Calculated properties

1T-nickel ditelluride in P-3m1, no. 164; LDA; volume per atom 22 Å³/atom; vs experiment: volume 22.94 Å³/atom (diffraction)
BiSb5Te6 in P3m1, no. 156, +2.4% biaxial strain in the (0001) plane; PBE+D3(BJ); energy relative to the unstrained structure 7.991 meV atom⁻¹; average in-plane stress (tensile positive) 1.637 GPa
HfZrN in Cmmm, +1% uniaxial strain along [010]; r2SCAN; lowest optical-branch frequency at the BZ center (negative for an imaginary mode) 24.58 cm⁻¹
CaSO4 in Pmn21; PBEsol; volume per atom 13 Å³/atom; vs experiment: CaSO4 (Cmcm): volume 12.76 Å³/atom (diffraction)